Crystal; Space group; Case; lab value; Functional; Remark; Result
In5AlP6; P3m1; -; -; GGA-PBE; without LO-TO splitting; ω_max(Γ) 423 cm^-1
monoclinic AlB2N2P; Cm; -; -; r2SCAN+D3(BJ); -; "unit cell dimension a 12.96 Å; b-axis lattice constant 2.948 Å; unit cell dimension c 8.715 Å; calculated density 2.650 g/cm^3; mean nearest-neighbour distance 1.619 Å; β angle of the conventional unit cell 125.9 degrees"
HfTiSe2Te2; P3m1; -0.5% biaxial strain in the (0001) plane; -; r2SCAN+D3(BJ); -; lattice strain perpendicular to the (0001) planes 0.252 %
tetragonal WGeSi; I4mm; biaxial ε∥ = +0.5%, (001) plane; -; r2SCAN meta-GGA; -; mean density of states in a window of roughly ±0.2 eV centred on EF 0.118 states/eV per atom
tetragonal cerium palladium silicide CePd2Si2; I4/mmm; biaxial ε∥ = -1.6%, (001) plane; unstrained CePd2Si2 (I4/mmm): band gap = 0 eV (a metal, no gap); GGA-PBEsol; -; theoretical VBM–CBM gap 0.00 eV
orthorhombic chromium molybdenum nitride Cr3MoN2; Imm2; at the lattice parameters of Ti3MoN2; -; DFT-LDA; doubtful; mean density of states in a window of roughly ±0.2 eV centred on EF 0.859 states/eV per atom
orthorhombic potassium bismuth hafnium oxide KBiHf2O6; Amm2; -; -; HSE06@PBE; -; theoretical VBM–CBM gap 5.08 eV
tetragonal molybdenum nickel silicide MoNiSi2; P4/mmm; -; -; MACE-MPA-0 (machine-learned potential); -; lowest Γ-point phonon frequency excluding acoustic modes (imaginary reported as negative) 86.09 cm^-1